## MoWGe2 (P21)
GGA-PBEsol results
ΔEf: -0.07 eV/atom

## Zr3VN4 (Pm-3m), +0.5% biaxial strain in the (001) plane
SevenNet-l3i5 (machine-learned potential) results
energy relative to the unstrained structure: 0.994 meV atom⁻¹
⟨σ∥⟩ (tension positive): 2.683 GPa

## InGaAl₂N₄ (Cm, No. 8), uniaxial strain ε = +4.5% along [001]
PET-MAD-S 1.6 (machine-learned potential) results
atomic volume: 12.1 Å³ per atom

## InGaAlP₃ (P3m1, No. 156), [11̄00], [0001] shear strain component = +3.6%
GFN1-xTB (tight binding) results
energy relative to the unstrained structure: 2.722 meV atom⁻¹
shearing stress: 1.057 GPa

## orthorhombic ZnGeN₂, biaxial ε∥ = -2%, (001) plane
GGA-PBE results
me*: 0.18 m0

## AuAlTeSe (Pmm2), at 6 GPa
PBEsol+D3(BJ) results
atomic volume: 20.3 Å³ per atom

## ordered Ga₀.₇₅Al₀.₂₅As (Amm2, No. 38)
GGA-PBEsol results
configurational energy (Pmm2 ordering taken as zero): 0.010 meV atom⁻¹

## zinc-blende InP (F-43m), -0.5% biaxial strain in the (001) plane
PBE+D3 results
atomic volume: 26.1 Å³ per atom
observed: unstrained InP (F-43m): volume 25.03 Å³/atom (diffraction)

## ordered Hg₀.₅Zn₀.₅Se (R3m, No. 160)
HSEsol results
theoretical bandgap: 0.76 eV

## C₃Si (P3m1, No. 156)
GGA-PBEsol results
ρ_calc: 3.305 g cm⁻³
average nearest-neighbor distance: 1.644 Å
unit-cell parameter a: 2.808 Å
c lattice constant: 4.718 Å
⟨dNN⟩ (C site, 4-fold coordination): 1.714 Å

## RbCuTiN₂ (P4̄m2, No. 115)
GGA-PBE results
remark: doubtful: it includes the strain energy of another functional's geometry
ΔEf: -0.55 eV/atom

## Sc2GaAl (Cmmm), +1.6% biaxial strain in the (100) plane
PET-OMAD-S (machine-learned potential) results
energy relative to the unstrained structure: 3.896 meV atom⁻¹
⟨σ∥⟩ (tension positive): 2.062 GPa

## BaSrF2Cl2 (Imma)
GGA-PBE results
unit-cell parameter a: 6.081 Å
cell parameter along the b axis: 6.123 Å
c lattice constant: 14.37 Å
ρ_calc: 4.146 g cm⁻³
average nearest-neighbor distance: 2.768 Å
shortest Ba–neighbor distance in the first coordination shell: 2.677 Å

## TaNbC2 (R-3m), at 3 GPa
PET-OMat-S (machine-learned potential) results
remark: without LO-TO splitting
ω_max(Γ): 661 1/cm

## ordered Hf₀.₅Ti₀.₅I₄ (P2, No. 3), uniaxial strain ε = -1% along [010]
PBE+D3(BJ) results
atomic volume: 37.9 Å³ per atom

## Mn₃FeGe₄ (R3, No. 146)
MACE-MPA-0 (machine-learned potential) results
G_VRH: 71.38 GPa
VRH-averaged elastic modulus E: 175.5 GPa
stiffness matrix element C11: 203.5 GPa
stiffness matrix element C12: 62.07 GPa
stiffness matrix element C13: 59.13 GPa
stiffness matrix element C33: 203.8 GPa

## KBaCrO₃ (Cmce, No. 64)
PBE+U results
unit-cell parameter a: 5.904 Å
cell parameter along the b axis: 11.64 Å
c lattice constant: 13.04 Å

## perovskite CdSnO₃
SevenNet-l3i5 (machine-learned potential) results
energy per atom referenced to the C2/m structure: -54.99 meV atom⁻¹

## Sr₅Ni₂BiO₁₀ (I4/mmm, No. 139)
PBE+U results
ΔEf: -2.27 eV/atom

## SnLa₂TiO₆ (R3̄, No. 148)
MACE-MPA-0 (machine-learned potential) results
bulk modulus: 98 GPa

## Zr₄Al₂CN (P312, No. 149)
GGA-PBEsol results
density of states within about 0.4 eV of the Fermi energy: 0.363 states/eV per atom
configurational energy (P3̄m1 ordering taken as zero): -18.04 meV atom⁻¹

## ordered AlSb₀.₇₅As₀.₂₅ (P4̄3m, No. 215)
GGA-PBE results
bulk modulus: 53 GPa

## BaSnRu2O6 (P4/mmm)
SevenNet-l3i5 (machine-learned potential) results
G_VRH: 48.05 GPa
VRH-averaged elastic modulus E: 131.6 GPa
stiffness matrix element C11: 230.4 GPa
stiffness matrix element C12: 156.6 GPa
stiffness matrix element C13: 137.0 GPa
stiffness matrix element C33: 201.3 GPa

## TiGe₂ (Immm, No. 71)
GGA-PBE results
ΔEf: -0.28 eV/atom